Calculated properties

Within PBE, Cd3 S1 Se1 Te1 (P1) (Cm-ordered, unlike-pair fraction 71%) is found to have a calculated bandgap of 0.54 eV.
B1 Ti1 (Pnma) (under biaxial strain of +1% in the (001) plane) was studied in PBE+rVV10L, where its electronic density of states near the Fermi level (within about 0.2 eV) equals 0.493 states/eV per atom.
Within HSE06, cuprite Cu<sub>2</sub>O (under biaxial strain of +0.8% in the (110) plane) is found to have a calculated smallest valence-to-conduction band gap at the same k-point of 1.918 eV. Measurements on unstrained Cu2O (cuprite, Pn-3m) find a band gap of 2.17 eV.
SiO2 (P6322) (-1.5% biaxial strain in the (11-20) plane) was studied in non-SCC DFTB (tight binding), where its atomic volume equals 14.1 Å^3/atom. In the lab, unstrained SiO2 (P3221) shows a volume of 12.56 Å³/atom (diffraction).
Within revPBE+D3(BJ), Al3 As3 In2 P2 (Imm2) (cell parameters taken from Ga<sub>2</sub>Al<sub>3</sub>P<sub>2</sub>As<sub>3</sub>) is found to have a hole effective mass (harmonic mean over directions) of 0.261 m_0.
Bi1 Cu1 O1 Te1 (P4/nmm) (under biaxial strain of +1% in the (001) plane) was studied in MS2 (remark: doubtful), where its electronic density of states near the Fermi level (within about 0.2 eV) equals 0.071 states/eV per atom.
Al1 As3 Ga2 (P3m1) (+2% axial strain in the [11-20] direction) was studied in PBEsol (remark: without LO-TO splitting), where its highest optical phonon frequency at Γ equals 361 1/cm.
rhombohedral BiFeO3 (R3c) was studied in PBEsol, where its ΔH<sub>f</sub> equals -1.27 eV atom⁻¹.
A two-dimensional crystal of Ge1 Se1 was studied in r2SCAN, where its ionization potential (IP) equals 4.29 eV.
Within PBE, Cd1 Cl6 Hf1 (R-3m) (cell parameters taken from CdPtCl<sub>6</sub>) is found to have a calculated bandgap of 3.38 eV.
Within PET-OMat-S (machine-learned potential), L12 ScGa<sub>3</sub> (Pm-3m) is found to have an atomic volume of 17.5 Å^3/atom. Experiment gives it a volume of 17.17 Å³/atom (diffraction).
Within PBE, TiGe3O8 (Cmmm) is found to have an atomic volume of 10.2 Å^3/atom.
Hf1 S2 Se2 Sn1 (P3m1) (under biaxial strain of -4.5% in the (0001) plane) was studied in GLLB-SC, where its hole effective mass (harmonic mean over directions) equals 0.384 m_0.
Ge6SSe2Te3 (C2/m) (at 1.5 GPa) was studied in PBE, where its lattice parameter along the a axis equals 7.054 angstrom, its b equals 12.21 angstrom, its c equals 7.023 angstrom, its density equals 5.874 g cm⁻³, its mean distance to the closest neighbouring atom equals 2.814 angstrom and its shortest Se nearest-neighbour distance equals 2.819 angstrom.
Within PET-OMat-S (machine-learned potential), Co2 Cu3 Ni1 (P-3m1) is found to have a ΔH<sub>f</sub> of 0.21 eV atom⁻¹.
Within BLYP, Al1 In1 N2 (Pmc2<sub>1</sub>) (+2.4% equibiaxial strain in (001), other strain components zero) is found to have a calculated smallest valence-to-conduction band gap at the same k-point of 1.242 eV. As measured, Al0.5In0.5N (alloy, wurtzite, P63mc) has an optical gap of 2.56 eV (film, sputtered on sapphire, degenerate n-type 10^20-10^21 cm-3, Burstein-Moss shifted).
Within rev-vdW-DF2, S3 Sn4 Te5 (Pm) (cell parameters taken from W<sub>4</sub>S<sub>3</sub>Te<sub>5</sub>) is found to have an electronic density of states near the Fermi level (within about 0.4 eV) of 0.431 states/eV per atom.
Mo4Ni2C (Fd-3m) was studied in PBE, where its highest spin magnetic moment among all atomic sites equals 0.000 Bohr magnetons.
N1 Se3 Zn1 (C2/m) was studied in LDA, where its electronic density of states near the Fermi level (within about 0.2 eV) equals 0.233 states/eV per atom.
Within PBEsol, YInN2 (P21/m) is found to have a density of 7.131 g cm⁻³, a mean distance to the closest neighbouring atom of 2.326 angstrom, a lattice parameter along the a axis of 6.662 angstrom, a b of 4.798 angstrom, a c of 7.519 angstrom and an interaxial angle β in the conventional cell of 116.1 degrees.
Cd2Hg2SeTe3 (Cm) (+3.38% shear strain between [100] and [010]) was studied in RPBE, where its ΔE vs. the undeformed cell equals 1.292 meV/atom and its tangential stress equals 0.338 GPa.
Within LDA, CdI2-type MnI<sub>2</sub> (remark: not the ground state; without LO-TO splitting) is found to have a highest optical phonon frequency at Γ of 193 1/cm.
Within PBEsol, Mn1 S2 (Pnnm) (remark: doubtful) is found to have an electronic density of states near the Fermi level (within about 0.2 eV) of 0.274 states/eV per atom.
Within vdW-DF-cx, Ag1 K1 O1 (I4/mmm) is found to have a calculated bandgap of 1.54 eV.
Within PBEsol, MoPt2-type VNi<sub>2</sub> is found to have a lattice parameter along the a axis of 2.492 angstrom, a b of 3.523 angstrom, a c of 7.502 angstrom, a density of 8.490 g cm⁻³, a mean distance to the closest neighbouring atom of 2.487 angstrom and a shortest Ni nearest-neighbour distance of 2.485 angstrom. As measured, it has a = 2.559, b = 3.549, c = 7.641 Å (diffraction, on the paper's own axes).
Within PET-MAD-S 1.6 (machine-learned potential), Ca2 Ge1 (P6<sub>3</sub>/mmc) (P = 8 GPa) is found to have an atomic volume of 22.7 Å^3/atom. In experiments on Ca2 Ge1 (P63mc) at ambient pressure, the volume is 31.39 Å³/atom (diffraction).
Al3 In1 Mg3 O12 Sc2 (Cm) was studied in SevenNet-0 (machine-learned potential), where its ΔH<sub>f</sub> equals -2.89 eV atom⁻¹.
Within PBEsol, cubic BaMoO<sub>3</sub> (under biaxial strain of +1% in the (110) plane) is found to have an atomic volume of 13.1 Å^3/atom.
Within PBEsol, Hf3SiO8 (Immm) (-1.6% uniaxial strain along [010]) is found to have an atomic volume of 11.0 Å^3/atom.
Co3 Mn2 Pt2 (I4/mmm) was studied in PET-OMat-S (machine-learned potential), where its Hill-averaged shear modulus G<sub>H</sub> equals 113.2 GPa, its VRH Young's modulus equals 283.2 GPa, its elastic constant C<sub>11</sub> equals 400.4 GPa, its elastic constant C<sub>12</sub> equals 69.75 GPa, its elastic constant C<sub>13</sub> equals 128.4 GPa and its elastic constant C<sub>33</sub> equals 263.3 GPa.
C3 Nb1 Si3 Sn1 (P3m1) was studied in MACE-MPA-0 (machine-learned potential) (remark: doubtful: it includes the strain energy of another functional's geometry), where its ΔH<sub>f</sub> equals 0.01 eV atom⁻¹.
Within PET-OMat-S (machine-learned potential), Mg3 S1 Se3 Zn1 (R3m) is found to have an elastic constant C<sub>44</sub> of 16.74 GPa, a polycrystalline Poisson's ratio ν (Hill average) of 0.331, a v<sub>L</sub> (polycrystal) of 4.708 km/s, a S-wave velocity of the polycrystalline material of 2.367 km/s and a θ<sub>D</sub> from the mean sound velocity of 269.8 K.